DFT results

Hf2Mn3Fe (R-3m), neutral Mn-on-Hf antisite, 24-atom cell / DFT (r2SCAN) / spin polarisation in the vicinity of the Fermi level: 22.18 % / total spin moment m<sub>s</sub> of the cell: 24.76 μ_B / largest local spin magnetic moment μ<sub>spin</sub>: 3.522 μ_B
LaBiAl<sub>2</sub>O<sub>6</sub> (R3), Sn atom occupying a Bi lattice site, site fraction 1/4 / SOGGA11-X / calculated occupied-unoccupied gap: 2.935 eV / total spin moment m<sub>s</sub> of the cell: 1 μ_B / largest local spin magnetic moment μ<sub>spin</sub>: 0.422 μ_B
copper chromium disulfide (R3m) / DFT-PBEsol / ΔE<sub>f</sub>: -0.53 eV atom⁻¹
TiMnGe (Ima2) / DFT-PBEsol / electronic DOS in a window of about ±0.4 eV centered on the Fermi energy: 0.756 states/eV per atom / spin polarisation in the vicinity of the Fermi level: -31.88 % / largest local spin magnetic moment μ<sub>spin</sub>: 1.964 μ_B
CoNi<sub>2</sub>InSb (P-6m2), neutral vacant Sb site, 30 atoms per supercell / DFT (r2SCAN) (remark: doubtful: the cells may be in different spin or electronic states, so their differences needn't come from the stated change) / electronic DOS in a window of about ±0.4 eV centered on the Fermi energy: 0.762 states/eV per atom
MnGa (R-3m) / DFT-PBEsol / electronic DOS in a window of about ±0.4 eV centered on the Fermi energy: 0.914 states/eV per atom / spin polarisation in the vicinity of the Fermi level: 23.13 % / largest local spin magnetic moment μ<sub>spin</sub>: 1.987 μ_B
GaAl3B2P6 (C2), Se substituting for P (next to 2 Al and 2 B), 1 in 18 / DFT (LDA) (remark: doubtful: it includes the strain energy of another functional's geometry) / substitution energy: 0.52 eV
Zn<sub>2</sub>CdS<sub>2</sub>Se (Cmc2<sub>1</sub>) / hybrid DFT (HSE06) / median energy of optical transitions: 7.119 eV
NaRhSe<sub>2</sub> (R-3m), Cr atom occupying a Rh lattice site, site fraction 1/7 / hybrid DFT (HSE06) (remark: doubtful: it includes the strain energy of another functional's geometry) / substitution energy: -0.67 eV
Rh<sub>2</sub>Sn(001) slab (Pnma), 16.0-Å-thick slab / DFT-PBEsol / electronic DOS in a window of about ±0.2 eV centered on the Fermi energy: 0.874 states/eV per atom
MgCu2V2O8 (C2/m), Hf substituting for V, 1 in 4 / BEEF-vdW (remark: not the ground state; doubtful: it includes the strain energy of another functional's geometry) / substitution energy: -1.72 eV
MgSc3Zn, (010) film, about 10 Å thick ({001} on the underlying tetragonal axes) / DFT-PBEsol / workfunction: 3.26 eV
HgZn<sub>2</sub>SSe<sub>2</sub>(010) slab (Cm), 8.0-Å-thick slab / DFT (r2SCAN) / γ<sub>surf</sub>: 0.33 J/m2
HfV<sub>6</sub>Ge<sub>6</sub>(10-11) slab (P6/mmm), 7.8-Å-thick slab / DFT (r2SCAN) / average distance from each atom to its closest neighbor: 2.528 angstrom / slab thickness between the outermost nuclei: 6.554 angstrom / shortest interatomic distance: 2.353 angstrom
CaNi4Ge6 (I-42m), (001) surface, 4.4 Å film / MACE-MPA-0 (machine-learned potential) / γ<sub>surf</sub>: 0.90 J/m2
Ni<sub>2</sub>Cu<sub>4</sub>Sn<sub>7</sub>Sb (Pm) / PET-OMat-S (machine-learned potential) / bulk elastic modulus: 79 GPa
stannic sulfide (I4<sub>1</sub>/amd), Ir atom occupying a Sn lattice site, site fraction 1/8 / AM05 (remark: doubtful: it includes the strain energy of another functional's geometry) / substitution energy: 0.17 eV
dicobalt boride (I4/mcm) / DFT-PBEsol / net spin moment: 0.60 μB/atom; vs measured: net moment = 0.54 μB/atom (at a low temperature, by magnetometry, on a single crystal)
MgCd<sub>2</sub>Zn<sub>4</sub>Te<sub>7</sub> (R3m), neutral Mg antisite on the Zn site (site 4 of 4), relative to the pure elements, supercell of 42 atoms / r²SCAN+D3(BJ)-ATM+SOC (remark: doubtful: it includes the strain energy of another functional's geometry) / defect formation enthalpy ΔH<sub>f</sub>: -1.08 eV
CaF2 (Fm-3m), (311) surface, 11.4 Å film / HISS / ionization energy: 9.63 eV; vs measured: CaF2 (Fm-3m): ionisation energy = 11.96 eV (printed as work function, counted from valence band top)
PdAg<sub>2</sub>GaF<sub>6</sub> (P-1) / PBEsol+DMFT / highest long-lived on-site d-electron moment in the paramagnetic (PM) phase: 0.947 μ_B / instantaneous d-shell moment (maximum over sites): 1.049 μ_B
PbSn<sub>2</sub>S<sub>2</sub>Se(001) slab (Cmc2<sub>1</sub>), 8.8-Å-thick slab / DFT-PBEsol / electron affinity (EA): 3.76 eV
ordered Hf<sub>0.2</sub>Ti<sub>0.8</sub>C(110) slab (I4/mmm), 6.6-Å-thick slab / DFT-PBEsol / electronic DOS in a window of about ±0.2 eV centered on the Fermi energy: 0.200 states/eV per atom
Ti<sub>2</sub>TaW<sub>2</sub>N<sub>5</sub> (P3m1), S atom occupying a N lattice site (next to 3 Ta and 3 Ti), site fraction 1/20 / DFT-PBEsol / electronic DOS in a window of about ±0.4 eV centered on the Fermi energy: 0.414 states/eV per atom
ordered In<sub>0.8</sub>Ga<sub>0.2</sub>P<sub>0.2</sub>Sb<sub>0.8</sub> (Cm) / PET-OMat-S+D3(BJ) (machine-learned potential) (remark: without LO-TO splitting) / ω<sub>max</sub>(Γ): 294 1/cm
CdInSbSe (R3m), Al substituting for Cd, 1 in 7 / hybrid DFT (HSE06) (remark: doubtful: it includes the strain energy of another functional's geometry) / substitution energy: 0.88 eV
NbW<sub>2</sub>Mo (Immm) / AM05 / electronic DOS in a window of about ±0.2 eV centered on the Fermi energy: 0.428 states/eV per atom / average Fermi velocity: 7.555 10⁵ m/s
WIr<sub>2</sub>Al<sub>8</sub> (Immm) / DFT-PBEsol / cell volume per atom: 15.0 Å^3/atom
NaScP<sub>2</sub>S<sub>6</sub> (Fdd2), I atom occupying a S lattice site (site 2 of 3), site fraction 1/24 / DFT (LDA) / total spin moment m<sub>s</sub> of the cell: 1 μ_B / largest local spin magnetic moment μ<sub>spin</sub>: 0.309 μ_B
thallium(I) metaphosphate (P2<sub>1</sub>/c) / DFT (LDA) / calculated widest DOS gap near the Fermi level E<sub>F</sub>: 3.605 eV / calculated occupied-unoccupied gap: 3.605 eV
zirconium triselenide (P2<sub>1</sub>/m) / r²SCAN+D3(BJ) / ΔE<sub>f</sub>: -1.25 eV atom⁻¹
Mg<sub>3</sub>Y<sub>3</sub>CuZnAl (P-6), Lu atom occupying an Y lattice site, site fraction 1/9 / r²SCAN+SOC / electronic DOS in a window of about ±0.4 eV centered on the Fermi energy: 0.684 states/eV per atom